DFT results

Crystal  Symmetry  Method  Remark  Result  measured
beta-K2SO4-type Ba2SiO4  -  r2SCAN  -  volume 16.0 Å³ per atom  volume = 15.84 Å³/atom (diffraction)
MnCoAl2 (111) surface  I4/mmm, No. 139  r2SCAN  -  E_vac − EF 4.25 eV  -
Na6CeO5  I4mm, No. 107  HSE06  -  theoretical energy gap 4.08 eV  -
Cs7Ni4F15  P21/c, No. 14  r2SCAN+U  -  formation energy per atom -2.71 eV/atom  -
Hf3TaGa2  Fmm2, No. 42  the RPA on the bulk modulus (on r2SCAN's orbitals)  -  B_RPA 145 GPa  -
Ti3Co2Ga3  P-62m, No. 189  r2SCAN  -  mass per unit volume 6.87 g/cm³; E_hull (compound itself excluded from the hull) 42 meV per atom; cohesive energy 4.48 eV/atom; electronic density of states at the Fermi level N(EF) 0.44 per eV per atom  -
Ba5(BO3)3Cl  C2221, No. 20  PBE0  -  formation energy per atom -2.93 eV/atom  -
Li2PdP2O7  Imma, No. 74  G0W0 from r2SCAN  -  theoretical minimum direct gap minus fundamental gap from G0W0, excluding exciton binding 0.02 eV  -
Ag3PS4  I-42m, No. 121  r2SCAN  -  formation energy per atom -0.25 eV/atom  -
HfMoSb4  Cm, No. 8  r2SCAN+rVV10  -  shear modulus 70 GPa; Young's modulus 170 GPa  -
Cr2Se3 (11-20) surface  P-31c, No. 163  r2SCAN  -  surface energy 0.78 J m⁻²  -
Hf3TiN  C2/m, No. 12  r2SCAN  -  volume 17.6 Å³ per atom  -
SbSeBr  Pnma  r2SCAN+rVV10  -  volume 29.0 Å³ per atom  -
zinc-blende CdS  F-43m  r2SCAN  -  volume 25.4 Å³ per atom  volume = 24.81 Å³/atom (diffraction)
CrGa4  Im-3m, No. 229  r2SCAN  -  mass per unit volume 6.26 g/cm³; E_hull (compound itself excluded from the hull) -54 meV per atom; cohesive energy 3.07 eV/atom; electronic density of states at the Fermi level N(EF) 0.08 per eV per atom  -
ordered Ga0.5Al0.5Sb  P-4m2, No. 115  HSE06  -  theoretical energy gap 1.07 eV  -
Cs2SiO2(OH)2  C2/c, No. 15  r2SCAN  -  net magnetization 0.00 μ_B/atom  -
MnAlB (112) surface  C2/m, No. 12  r2SCAN  -  E_vac − EF 4.47 eV  -
MnFeGa2  Pmmm, No. 47  r2SCAN  -  volume 13.5 Å³ per atom  -
Na2C2O4  P21/c  r2SCAN  -  theoretical energy gap 3.86 eV  -
AsF5 (11-22) surface  P63/mmc, No. 194  r2SCAN+rVV10  -  surface energy 0.11 J m⁻²  -
FeNi5  C2/m, No. 12  r2SCAN  -  shear modulus 99 GPa; Young's modulus 257 GPa  -
Ba2Se3  C2/m, No. 12  r2SCAN+rVV10  -  shear modulus 10 GPa; Young's modulus 27 GPa  -
Nb3O (10-11) surface  R-3c, No. 167  r2SCAN  -  surface energy 2.14 J m⁻²  -
SmAgF4  I41/amd, No. 141  r2SCAN  -  F2 release energy 4.15 eV per molecule; weight fraction released as F2 in the first step 1.7 %  -
InGeSe  R-3m  HSE06  -  theoretical energy gap 0.75 eV  -
ZnGaAsS (010) surface  Pmn21, No. 31  r2SCAN+rVV10  -  surface energy 0.62 J m⁻²  -
KErSe2  R-3m  r2SCAN+rVV10  -  volume 27.9 Å³ per atom  -
CaV3O6  P21/c, No. 14  r2SCAN+U  -  maximum on-site magnetic moment 1.49 Bohr magnetons; magnetic polarization J 0.54 T; FM stabilisation energy against the most favourable competing order 5 meV per magnetic atom  -
BaZnOSe  Cmcm, No. 63  HSE06  -  theoretical minimum direct energy gap 3.06 eV  -
AgZnGaS3  Cm  r2SCAN  -  shear modulus 26 GPa; Young's modulus 70 GPa  -
Nd2MgZnAs2O2  P-4m2, No. 115  HSE06  4f levels left out  theoretical minimum direct energy gap 1.78 eV  -